Computed values

Compound & Symmetry & Theory & Pressure coefficient of the highest zone-center phonon frequency [cm⁻¹ per GPa] & Mode Grüneisen parameter of the highest-frequency zone-center phonon & Pressure coefficient of the highest-frequency Raman mode [cm⁻¹ per GPa] & Lowest mode Grüneisen parameter among Γ-point phonons above 50 cm⁻¹ & B (hydrostatic compression) [GPa] & Maximum zone-center phonon frequency without the nonanalytic correction [cm-1] & measured \\
\hline
LiZnP & P63mc & r2SCAN meta-GGA & 5.29 & 1.07 & 5.38 & 0.85 & 69 & 341 & LiZnP (F-43m): highest zone-centre phonon = 363 cm⁻¹ (Raman scattering) \\